Simulation summary

In2SbCl in Pmn21, #31 (uniaxial strain ∥ [010]: +1%) was studied in PET-OMat-S (machine-learned potential) (remark: without LO-TO splitting), where its highest-frequency Γ mode without LO–TO splitting equals 200 cm^-1.

Within optB88-vdW, alpha-GeTe in R3m, #160 (remark: without LO-TO splitting) is found to have a highest-frequency Γ mode without LO–TO splitting of 147 cm^-1. In experiments on GeTe (R3m), the highest zone-centre phonon is 122 cm⁻¹ (rhombohedral, A1 mode, Raman).

Al3Sc5N8 in Pm, #6 was studied in PET-OMat-S (machine-learned potential), where its formation energy per atom equals -1.63 eV atom⁻¹.

Within DFT-r2SCAN, Si2CGe in Pmn21, #31 is found to have an atomic volume of 14.9 Å3/atom.

Mo2W5 in I4/mmm, #139 (biaxially strained by +1.2% in the (001) plane) was studied in DFT-PBE, where its DOS within ~0.2 eV of EF equals 0.525 states/eV per atom, its strain energy per atom equals 7.597 meV atom⁻¹ and its mean in-plane stress σ∥ (positive = tensile) equals 6.381 GPa.

Ta2CuHgO6 in R32, #155 was studied in DFT-PBEsol, where its density of states at the Fermi level equals 0.158 states/eV per atom.

Within PET-OMat-S (machine-learned potential), Pd6LiNa in C2/m, #12 (biaxially strained by +2% in the (001) plane) is found to have an atomic volume of 15.7 Å3/atom.

SnZrPb2O6 in P4/mmm, #123 was studied in SevenNet-l3i5 (machine-learned potential), where its G_VRH equals 74.01 GPa, its VRH Young's modulus equals 190.6 GPa, its C11 equals 246.9 GPa, its C12 equals 119.3 GPa, its C13 equals 86.92 GPa and its C33 equals 266.1 GPa.

Within GFN1-xTB (tight binding), rock-salt TiN in Fm-3m, #225 (+1.5% shear deformation between [001] and [110]) is found to have a strain energy per atom of 0.666 meV atom⁻¹ and a shear component of the stress tensor of 1.546 GPa.

Al8CoY2 in P4/mmm, #123 was studied in DFT-PBE, where its DOS within ~0.4 eV of EF equals 0.328 states/eV per atom, its G_VRH equals 66.89 GPa, its VRH Young's modulus equals 159.4 GPa, its C11 equals 182.7 GPa, its C12 equals 38.84 GPa and its C13 equals 37.38 GPa.

Within Stillinger-Weber (force field), Cd4SSeTe2 in Pm is found to have an atomic volume of 29.9 Å3/atom.

Within SCAN, Si6C5Ge in P3m1 is found to have a calculated band gap Eg of 0.00 eV.

Ti3LiS6 in P-3m1, #164 ((0001) plane strained biaxially by +3%, remaining dimensions unchanged) was studied in PBE+D3(BJ), where its mean nearest-neighbor separation equals 2.451 angstrom, its minimum first-shell distance around Li equals 2.540 angstrom and its maximum first-shell Li–neighbour separation r_max equals 2.540 angstrom.

Within SevenNet-l3i5 (machine-learned potential), rutile-type ZrO2 is found to have an atomic volume of 13.3 Å3/atom. In experiments on ZrO2 (P21/c), the volume is 11.88 Å³/atom (diffraction).

Within PBE+D3(BJ), GeSiO4 in Cmmm, #65 (biaxially strained by -1% in the (001) plane) is found to have a strain energy per atom of 2.778 meV atom⁻¹ and a mean in-plane stress σ∥ (positive = tensile) of -4.685 GPa.

Within PBE0@PBE, LiSbS2 in R-3m, #166 is found to have a calculated band gap Eg of 1.99 eV.